Calculated properties

With DFT-HSE06, we obtain for orthorhombic AlAuCaSr (110) (#38) (10.9 Å film) an electron work function of 3.1 eV.

With DFT-r2SCAN, we obtain for the (101) surface of AgAlSe2 (P42/m) (4.3 Å film) a γ_surf of 0.4 J m⁻².

Calculations on the (110) surface of Sc2RuNi (P4/mmm) (11.2 Å film) with BEEF-vdW (remark: doubtful: it includes the strain energy of another functional's geometry) yield a γ_surf of 1.8 J m⁻².

Calculations on a substitutional gallium impurity at the mercury site (Ga_Hg) (next to 2 Se and 2 Te) in monoclinic Hg4Cd2Se3Te3 (#8) (1 in 12) with r²SCAN+SOC (remark: doubtful: it includes the strain energy of another functional's geometry) yield a substitutional energy of -0.1 eV.

With DFT-r2SCAN, we obtain for a substitutional iridium impurity at the silicon site (Ir_Si) in cubic perovskite strontium metasilicate (25% Ir) a total spin moment m_s of the cell of 1 μB and a maximum local spin moment of 0.432 μB.

Calculations on cubic Ir2FeMg (#225) with DFT-PBEsol yield an electronic DOS in a window of about ±0.2 eV centered on the Fermi energy of 0.499 states/eV per atom, an average electron speed at the Fermi level of 4.091 10⁵ m/s, a spin polarization near E_F of 70.21 %, a Hill shear modulus of 100.8 GPa, an aggregate Young's modulus Y (VRH) of 261.6 GPa and an elastic stiffness coefficient c11 of 303.1 GPa.

With DFT-PBEsol, we obtain for monoclinic Ti8C2N (001) (#12) (9.0 Å film) an electron work function of 4.3 eV.

Calculations on trigonal Mo3W2Nb4 (11-20) (#164) (6.8 Å film) with HISS (remark: doubtful: it includes the strain energy of another functional's geometry) yield a γ_surf of 3.3 J m⁻².

Calculations on trigonal ordered W0.5Mo0.5Al5 (#149) with GAM yield an electronic DOS in a window of about ±0.4 eV centered on the Fermi energy of 0.194 states/eV per atom.

With rVV10, we obtain for a nanosheet of triclinic ReWS4 (#2) (2 layers) (remark: doubtful: the gap is so narrow that the bands may be crossed or inverted) a calculated bandgap energy of 0.1 eV.

Calculations on monoclinic Mo10Si5P (#5) with DFT (LDA) yield an electronic DOS in a window of about ±0.4 eV centered on the Fermi energy of 0.716 states/eV per atom.

With PET-OMAD-S (machine-learned potential), we obtain for monoclinic Mo6WTa2 (#12) a formation enthalpy of -0.1 eV/atom.

With DFT-HSE06, we obtain for trigonal Th2N2S (#164) an a of 4.002 Å, a c lattice constant of 6.922 Å, a density of 9.065 g/cc, a mean NN distance of 2.501 Å and a minimum nearest-neighbour distance of 2.362 Å. When it is measured, a = 4.008, c = 6.92 Å (X-ray diffraction) and the density is 9.04 g/cm³ (Ce2O2S type, X-ray density, X-ray diffraction).

Calculations on the (100) surface of Al3B2As5 (Imm2) (7.4 Å film) with DFT-HSE06 yield a conduction band minimum below the vacuum level of 4.5 eV.

Calculations on a sheet of GeSbTe3 (P21/m) (1 layer) with DFT-r2SCAN yield an electronic DOS in a window of about ±0.2 eV centered on the Fermi energy of 0.487 states/eV per atom.

Calculations on a (110) film of MoPtPd (about 11 Å thick (on the ordered crystal's own axes)) with DFT-PBEsol yield a calculated bandgap energy of 0.0 eV.

Calculations on a sheet of Hf2VS4Se2 (C2/m) (1 layer) with HSE06+D3(BJ) yield a net magnetization of 0.1 μ_B/atom.

Calculations on a slab cut parallel to the (110) plane of Ag4Zr (about 14 Å thick ({210} on the underlying cubic axes), with Au for the outermost Ag) with vdW-DF-cx yield an electronic DOS in a window of about ±0.2 eV centered on the Fermi energy of 0.425 states/eV per atom.

Calculations on orthorhombic LiNaB2C2 (#25) with GAM yield a calculated bandgap energy of 0.0 eV.

With DFT-r2SCAN, we obtain for monoclinic Ga5PAs3Sb (010) (#8) (4.0 Å film) a conduction band minimum below the vacuum level of 3.6 eV.

Calculations on monoclinic Al4Ni4CoTi (010) (#8) (8.1 Å film) with mBEEF yield a calculated bandgap energy of 0.0 eV.

Calculations on monoclinic Nb2SnBaO8 (100) (#12) (4.5 Å film) with DFT-PBEsol yield an ionization potential (IP) of 6.0 eV.

Calculations on a neutral missing indium atom (v_In) (site 1 of 3) in trigonal Ga3In3As2Sb4 (#156) (36-atom cell, from the pure elements) with r²SCAN+D3(BJ) (remark: doubtful: it includes the strain energy of another functional's geometry) yield a formation enthalpy of 2.1 eV.

Calculations on a Bi substitutional on Al (site 4 of 4) in kyanite (Al₂SiO₅) (1 of 8 replaced) with optB86b-vdW (remark: doubtful: it includes the strain energy of another functional's geometry) yield a substitutional energy of 7.3 eV.

Calculations on a substitutional aluminum impurity at the germanium site (Al_Ge) in hexagonal InCr4GeC2 (#187) (1 in 4) with MS0 (remark: doubtful: the cells may be in different spin or electronic states, so their differences needn't come from the stated change) yield a total spin moment m_s of the cell of 20.74 μB.

Calculations on the (100) surface of BaCaGe (Pnma) (12.7 Å film) with SOGGA (remark: doubtful: it includes the strain energy of another functional's geometry) yield a γ_surf of 0.9 J m⁻².

Calculations on tetragonal RhFeBaAs2 (100) (#119) (7.9 Å film) with DFT-HSE06 yield an electronic DOS in a window of about ±0.2 eV centered on the Fermi energy of 0.313 states/eV per atom, a spin polarization near E_F of 56.45 % and a maximum local spin moment of 3.136 μB.

With DFT-PBEsol, we obtain for a neutral lanthanum-on-platinum antisite defect (La_Pt) in hexagonal Ni6Pt2LaCaB2 (#191) (36-atom cell, from the pure elements) a formation enthalpy of 1.0 eV.

With mBEEF, we obtain for a neutral missing rhodium atom (v_Rh) in monoclinic Ca2RhGeSn (#12) (30-atom cell) an electronic DOS in a window of about ±0.4 eV centered on the Fermi energy of 0.465 states/eV per atom.

With DFT (LDA), we obtain for a neutral missing palladium atom (v_Pd) in tetragonal Al4Pd4Ca3 (#121) (33-atom cell, from the pure elements) (remark: doubtful: it includes the strain energy of another functional's geometry) a formation enthalpy of 1.8 eV.

Calculations on trigonal Al2CuRu3 (10-10) (#164) (10.9 Å film) with rev-vdW-DF2 yield an electron work function of 4.9 eV.

With DFT-PBEsol, we obtain for tetragonal VTi2O6 (#136) a maximum local spin moment of 0.713 μB.